HSE predicts that Ag2Ta4O11 [R-3c] has a calculated least direct gap of 4.20 eV and a calculated band gap with spin-orbit coupling of 4.10 eV. In the lab, Ag2Ta4O11 (R-3c) shows a band gap of 3.9 eV (powder).
r2SCAN0 predicts that Al2Si2O7 [C2/c] has a calculated least direct gap of 8.55 eV, a density of 3.24 g/cm³ and an energy above competing phases of 11 meV/atom. As measured, Al2Si2O7 (metakaolinite) has a density of 2.6 g/cm³ (298 K).
HSE predicts that Na2ZrO3 [C2/m] has a calculated least direct gap of 6.13 eV and a calculated band gap with spin-orbit coupling of 6.10 eV.
HSE gives chalcopyrite AgGaSe2 [I-42d] a calculated least direct gap of 1.40 eV. Experimentally, it has a band gap of 1.83 eV (polycrystal, 10 K, photoluminescence).